Calculated properties

GW (G0W0 from PBEsol) predicts that 4H-SiC in P63mc, no. 186 (+0.75% biaxial strain in the (0001) plane) has a calculated direct band gap of 4.378 eV. Experimentally, unstrained SiC (3C, F-43m) has a smallest direct gap of 6.0 eV (298 K).
HSE06@PBE gives Mg2ZnO3 in Pmmm a calculated direct band gap of 4.523 eV.
HSEsol predicts that CdK4P2 in R-3m, no. 166 has a calculated direct band gap of 1.578 eV.
DFT-PBEsol predicts that ScGaN2 in R-3m (on the lattice of ScAlN2) has a calculated direct band gap of 2.786 eV.
HSE06@PBE gives rhombohedral LaGaO3 in R-3c a calculated direct band gap of 5.825 eV. As measured, LaGaO3 (Pnma) has a band gap of 4.4 eV.
DFT-PBE gives MoWSe4 in P-6m2, no. 187 a calculated direct band gap of 1.159 eV. When MoWSe4 (alloy, P63/mmc) is measured, the smallest direct gap is 1.56 eV (optical absorption at room temperature).
HSE06@PBE predicts that ZnMgO2 in R-3m, no. 166 has a calculated direct band gap of 4.542 eV. In the lab, ZnMgO2 (alloy, P63mc) shows a band gap of 4.5 eV (film).
HSE06@PBE gives WSnO5 in Pmn21, no. 31 a calculated direct band gap of 3.035 eV.
RPBE+SOC gives CaCNAs in R3m, no. 160 a calculated direct band gap of 1.910 eV.
DFT-PBEsol predicts that rock salt AgBr in Fm-3m, no. 225 has a calculated direct band gap of 2.798 eV. Measurements on AgBr (phase not stated) find a smallest direct gap of 4.44 eV (4.2 K, exciton peak plus binding energy, optical absorption).
DFT-PBE predicts that α-LiAlO2 in R-3m (-1.2% biaxial strain in the (0001) plane) has a calculated direct band gap of 6.506 eV.
DFT-HSE06 predicts that monoclinic ZrO2 has a calculated direct band gap of 5.270 eV. Experimentally, it has a smallest direct gap of 5.3 eV (monoclinic, electron energy loss spectroscopy).